{"formula": "ordered Cd0.25Zn0.75S", "sg": "Pmm2, orthorhombic", "xc": "LDA", "theoretical smallest direct gap [eV]": 1.467, "experiment": "Cd0.25Zn0.75S (alloy, P63mc): band gap = 3.2 eV (film, optical absorption)"}
{"formula": "BeSrPH", "sg": "P3m1, trigonal", "case": "lattice fixed to that of CaBePH", "xc": "r2SCAN+D3(BJ)", "theoretical smallest direct gap [eV]": 2.769}